r2SCAN+rVV10 gives orthorhombic Br5Cs2HgK [#36] a computed band-gap energy of 2.03 eV. r2SCAN meta-GGA predicts that cubic B3H12Pu [#226] has a computed band-gap energy of 0.73 eV. HSE06 hybrid DFT gives O4PPu monazite a computed band-gap energy of 3.49 eV. HSE06 hybrid DFT predicts that monoclinic Ce2KNbO6 [#12] has a computed band-gap energy of 2.83 eV. HSE06 hybrid DFT gives cubic AgF6LuRb2 [#225] a computed band-gap energy of 4.73 eV. HSE06 hybrid DFT predicts that AuSnAsTe3 [P21/m] has a computed band-gap energy of 0.60 eV. r2SCAN+U predicts that CuCd2V2O8 [P-1] has a computed band-gap energy of 2.14 eV. HSE06 hybrid DFT gives monoclinic Fe2O5Pd [#15] a computed band-gap energy of 1.91 eV. HSE06 hybrid DFT predicts that monoclinic CrLi3Pu2S6 [#12] has a computed band-gap energy of 1.76 eV. HSE06 hybrid DFT predicts that hexagonal LaP [#194] has a computed band-gap energy of 0.00 eV. GW (G₀W₀@r2SCAN) predicts that MgNb2O6 [Pbcn] has a computed band-gap energy of 5.56 eV. When MgNb2O6 (Pbcn) is measured, the optical gap is 4.2 eV (single crystal, 15 K, optical absorption edge). HSE06 hybrid DFT predicts that tetragonal AgBaFS [#129] has a computed band-gap energy of 2.52 eV. HSE06 hybrid DFT gives cubic AgF6GaRb2 [#225] a computed band-gap energy of 4.50 eV. HSE06 hybrid DFT gives FeRh2Pt [I-4m2] a computed band-gap energy of 0.00 eV. HSE06 hybrid DFT gives monoclinic Ag2Br6Pu [#14] a computed band-gap energy of 0.99 eV. HSE06 hybrid DFT predicts that Ba4RhI2Cl [P2/m] has a computed band-gap energy of 0.00 eV. HSE06 hybrid DFT predicts that orthorhombic Ni3Se8Ta2 [#55] has a computed band-gap energy of 0.85 eV. HSE06 hybrid DFT predicts that Li3InH6 [P21/c] has a computed band-gap energy of 3.66 eV. HSE06 hybrid DFT gives monoclinic Ni4PdPt [#12] a computed band-gap energy of 0.00 eV. HSE06 hybrid DFT gives Fe(H2PO2)3 [R-3] a computed band-gap energy of 4.10 eV. HSE06 hybrid DFT gives tetragonal As3BiPd4Sr2 [#115] a computed band-gap energy of 0.00 eV. HSE06 hybrid DFT predicts that rhombohedral Bi3GeLi3Mg5 [#160] has a computed band-gap energy of 1.01 eV. HSE06 hybrid DFT predicts that BaRuO4Cl [P-1] has a computed band-gap energy of 1.59 eV. r2SCAN meta-GGA gives orthorhombic AsPd14Zn [#38] a computed band-gap energy of 0.00 eV. HSE06 hybrid DFT predicts that tetragonal Br5CsMnTl2 [#140] has a computed band-gap energy of 3.97 eV. HSE06 hybrid DFT gives LiAc3Ti2O9 [P-3m1] a computed band-gap energy of 4.54 eV. HSE06 hybrid DFT predicts that triclinic C18H34N4O6 [#2] has a computed band-gap energy of 4.93 eV. r2SCAN meta-GGA predicts that triclinic Au4Mn3Pd2 [#2] has a computed band-gap energy of 0.00 eV. HSE06 hybrid DFT predicts that rhombohedral CaF6Mo [#148] has a computed band-gap energy of 2.27 eV. HSE06 hybrid DFT predicts that trigonal CmCuZnAs2 [#156] has a computed band-gap energy of 0.00 eV. r2SCAN meta-GGA gives rhombohedral InPd8Sr3 [#160] a computed band-gap energy of 0.00 eV. HSE06 hybrid DFT predicts that reedmergnerite (BNaO8Si3) has a computed band-gap energy of 7.17 eV.